Measurements on NaLi2N (Cmmm) find a volume of 13.53 Å³/atom (diffraction). Calculations on NaLi2N [I-4m2] with MACE-MPA-0 (machine-learned potential) yield a volume of 14 Å³ per atom.
Calculations on Ge3Si [Pmma] (-1.5% biaxial strain in the (010) plane) with vdW-DF3-opt2 yield a volume of 22 Å³ per atom.
With r²SCAN, we obtain for Cs6OTe2 [P-3m1] a volume of 43 Å³ per atom.
Calculations on Pd6Ti2ZrMg3 [Immm] with GGA-PBEsol yield a volume of 16 Å³ per atom.
Measurements on CuGaI4 (I-4) find a volume of 35.91 Å³/atom (diffraction). With PET-MAD-S 1.6 (machine-learned potential), we obtain for CuGaI4 [C2] a volume of 37 Å³ per atom.
Calculations on Bi3Mg2As [C2] with SCAN yield a volume of 31 Å³ per atom.
Calculations on AlCaF6 [Fm-3m] (-0.75% axial strain in the [111] direction) with vdW-DF3-opt1 yield a volume of 16 Å³ per atom.
With HSE, we obtain for AgPdSrBa [Amm2] (under biaxial strain of +2% in the (001) plane) a volume of 33 Å³ per atom.
With HSE, we obtain for Pt2NiAl3 [R3m] (-0.5% biaxial strain in the (11-20) plane) a volume of 16 Å³ per atom.
With r²SCAN+rVV10, we obtain for TiSn3S8 [P2/m] a volume of 22 Å³ per atom.
Calculations on PtTiSi [F-43m] (under biaxial strain of -0.5% in the (001) plane) with r²SCAN yield a volume of 17 Å³ per atom.
Calculations on Si6GeSn5 [P3m1] with GGA-PBEsol yield a volume of 26 Å³ per atom.